[HSE06] LaScInN3 (P2/m, no. 10), at the lattice parameters of YScInN3: computed bandgap = 0.8 eV
[r²SCAN] SrSi2 (P4332): polycrystalline shear modulus in the Voigt-Reuss-Hill approximation = 35.32 GPa, Young's modulus (Voigt–Reuss–Hill average) = 89.42 GPa, elastic stiffness c11 = 91.12 GPa, elastic stiffness c12 = 49.96 GPa, elastic stiffness c44 = 50.70 GPa, Poisson's ratio (Hill) = 0.266
[r²SCAN+rVV10] V2BC (Amm2, no. 38): formation energy = -0.6 eV per atom
[WC] nickel disilicide (NiSi2) (Fm-3m, no. 225): mean density of states in a window of roughly ±0.2 eV centred on E_F = 0.297 states/eV per atom, avg. Fermi velocity v_F = 6.607 10⁵ m/s
[PET-OMAD-S (machine-learned potential)] Ti3Ir2Pt (P4/mmm, no. 123), -2.4% (001) biaxial strain: energy difference ΔE with respect to the unstrained lattice = 17.10 meV atom⁻¹, average in-plane stress (tensile positive) = -7.584 GPa
[AFQMC] zinc telluride (ZnTe), at 6 GPa: compression modulus = 78 GPa [lab value: ZnTe (F-43m) at ambient pressure: bulk modulus 51 GPa]
[PBEsol] CuAu-I-type MnPd (remark: not the ground state): volume per atom = 14 Å³/atom [lab value: volume 14.84 Å³/atom (diffraction)]
[HISS] BaAgBi (P6_3/mmc, no. 194): computed minimum vertical band gap = 0.173 eV
[PBEsol] Na2SnCl4F2 (C2/m, no. 12): static dielectric constant κ = 7
[PBEsol on HSE06 bands+SOC] CaNa2S2 (P-3m1, no. 164): electron mobility (directional average, 300 K) = 99.18 cm²/(V s), μ_e in the basal plane at 300 K = 98.40 cm²/(V s), electron mobility parallel to c at 300 K = 100.8 cm²/(V s)
[PBEsol] Mo2MnVPt4 (Cmmm, no. 65), at the lattice parameters of Ta2MnVPt4: mean density of states in a window of roughly ±0.2 eV centred on E_F = 0.828 states/eV per atom, spin polarization P close to the Fermi level = 8.51 %, largest on-site spin moment = 3.045 μB
[PBEsol+D3(BJ)-ATM] AuAgCl6 (R-3, no. 148), -0.5% (0001) biaxial strain: energy difference ΔE with respect to the unstrained lattice = 0.099 meV atom⁻¹, average in-plane stress (tensile positive) = -0.144 GPa
[rVV10] ordered In0.25Ga0.75Se0.875S0.125 (P3m1, no. 156): compression modulus = 30 GPa
[TASK] ordered PdSi0.5Ge0.5S3 (Cm, no. 8): electron effective mass = 0.65 mₑ
[SevenNet-l3i5 (machine-learned potential)] Ta3Ni (Pm-3n, no. 223): lowest zone-center optical phonon frequency (negative if imaginary) = 76.71 cm⁻¹
[LDA] La2CdCu (Amm2, no. 38): computed bandgap = 0.0 eV